As measured, C4H8N2O3 (P21) has an optical gap of 4.95 eV (powder, 300 K, optical absorption onset). Calculations on C4H8N2O3 (P21) with HSE06+D3 yield a theoretical electronic band gap of 6.00 eV.
Calculations on Na4HgP2 (R-3m) with LDA yield a me* of 0.21 m0.
With LDA, we obtain for La6CoSn2 (P-62m) (remark: doubtful: it includes the strain energy of another functional's geometry) a ΔHf of -0.39 eV atom⁻¹.
With r²SCAN+rVV10, we obtain for Fe2AsI (R3m) (at p = 6 GPa) a density of electronic states g(E) within roughly 0.2 eV on either side of the Fermi level of 0.552 states/eV per atom, an average band velocity magnitude at EF of 3.131 10⁵ m/s, a spin polarization near the Fermi level of 3.58 % and a maximum spin magnetic moment on a single atom of 2.518 μ_B.
With r2SCAN, we obtain for Pt2NiSi3 (R3m) ((11-20) in-plane biaxial strain of -3%) a cell volume per atom of 15.1 Å3/atom.
Calculations on Rh4PtSi2 (R-3m) with vdW-DF3-opt1 yield a density of electronic states g(E) within roughly 0.2 eV on either side of the Fermi level of 0.619 states/eV per atom.
Calculations on fluorite-type SiO2 (Fm-3m) with non-SCC DFTB (tight binding) yield an energy relative to the C2/m phase of 1384 meV/atom.
With rSCAN, we obtain for Pb2TiO4 (I4/mmm) (at p = 3 GPa) a theoretical electronic band gap of 1.62 eV.
Calculations on AlTeS (P21/c) with r2SCAN yield a cell volume per atom of 23.4 Å3/atom.
With r2SCAN, we obtain for RhPt2AlGa (Cmmm) a longest center-to-vertex distance in the Al coordination polyhedron of 2.586 Å.
With QSGW, we obtain for LiTaSe3 (R3c) a theoretical electronic band gap of 1.19 eV.
Calculations on Zn2HgTe3 (P1) (uniaxially strained by +2.4% along [001], zero transverse strain) with r²SCANh yield a theoretical smallest valence-to-conduction band gap at the same k-point of 1.069 eV.
With r2SCAN, we obtain for NaLiRu2Se6 (C2) a ΔHf of -0.51 eV atom⁻¹.
Calculations on Ba2Fe13O22 (Cmce) with PBEsol (remark: doubtful) yield a cell volume per atom of 9.7 Å3/atom.
Calculations on C2H2Cl4 (P21/c) (at p = 1.5 GPa) with SevenNet-l3i5+D3(BJ) (machine-learned potential) yield a frequency of the lowest Γ-point optical mode (negative values denote imaginary frequencies) of 11.38 cm⁻¹.
With PBEsol, we obtain for PtS (P42/m) (+0.75% shear, axes [100] and [001]) an energy relative to the unstrained structure of 0.129 meV/atom and a stress in shear of 0.330 GPa.
Calculations on Pd2AuAl (P4/mmm) with PET-OMAD-S (machine-learned potential) yield a GH of 46.65 GPa, a Young's modulus (Voigt–Reuss–Hill average) of 128.1 GPa, an elastic stiffness coefficient c11 of 220.2 GPa, an elastic stiffness coefficient c12 of 130.0 GPa, an elastic stiffness coefficient c13 of 154.7 GPa and an elastic stiffness coefficient c33 of 195.1 GPa.
Experimentally, YFe2 (Fd-3m) has an ordered moment of 1.77 μB (cubic, for Fe, from net magnetization and neutron Y moment). Calculations on YFe2 (Fd-3m) with r2SCAN yield a density of electronic states g(E) within roughly 0.2 eV on either side of the Fermi level of 1.053 states/eV per atom, a spin polarization near the Fermi level of -70.81 % and a maximum spin magnetic moment on a single atom of 2.506 μ_B.
Calculations on Cs2HI (P4/mbm) (+1% equibiaxial strain in (001), other strain components zero) with r2SCAN (remark: doubtful) yield a hole eff. mass (directional harmonic avg.) of 3.313 m0.
Calculations on Sc4NiIn3 (P4/mmm) (NSP calculation) with r2SCAN yield an a of 3.225 Å, a c-axis lattice parameter of 15.90 Å, a calculated density of 5.854 g/cm^3 and a mean nearest-neighbour distance of 2.976 Å.
With PBEsol, we obtain for Rb2PbGe2Te4 (C2/m) a cell volume per atom of 33.9 Å3/atom.
Calculations on Pb2CdS3 (I4/mmm) ((110) in-plane biaxial strain of +1%) with HSE06 yield a theoretical electronic band gap of 0.91 eV.
With HISS, we obtain for ScB2C (Pmma) a theoretical electronic band gap of 0.00 eV.
With PBEsol, we obtain for Ni5Li2Sn (I4/mmm) an elastic stiffness coefficient c33 of 137.0 GPa, an elastic stiffness coefficient c44 of 90.97 GPa, a Poisson's ratio (Voigt–Reuss–Hill average) of 0.354, an isotropic aggregate VP of 4.653 km/s, a transverse sound velocity vt of the polycrystalline aggregate of 2.213 km/s and a Debye characteristic temperature from elastic data of 328.2 K.
Calculations on Na2ScTiO4 (P2/m) with HSE06 yield a net spin moment of 0.12 Bohr magnetons per atom.
Calculations on Mn2Fe4CoNi5 (Pmm2) (+0.5% uniaxial strain along [010]) with MEAM (force field) yield a cell volume per atom of 11.6 Å3/atom.
Calculations on HfAu4Cd (C2/m) (using the HfAu4Zn cell parameters) with LDA yield a density of electronic states g(E) within roughly 0.2 eV on either side of the Fermi level of 0.301 states/eV per atom.
Calculations on V6CuTeSe (P-6) (using the Ti6CuTeSe cell parameters) with r²SCAN+SOC yield a theoretical electronic band gap of 0.00 eV.
With HSE06, we obtain for ScSbSTe2 (Cm) (remark: doubtful: it includes the strain energy of another functional's geometry) a ΔHf of -0.44 eV atom⁻¹.
With TM, we obtain for C14H4Te12 (P-1) (at p = 4.5 GPa) a density of electronic states g(E) within roughly 0.4 eV on either side of the Fermi level of 0.115 states/eV per atom.
Calculations on In3BN2P2 (P3m1) ((0001) in-plane biaxial strain of -2.4%) with MS1 yield a theoretical electronic band gap of 0.00 eV.
With LDA, we obtain for CS2 (Cmce) (at 3 GPa) (remark: doubtful) a me* of 1.00 m0.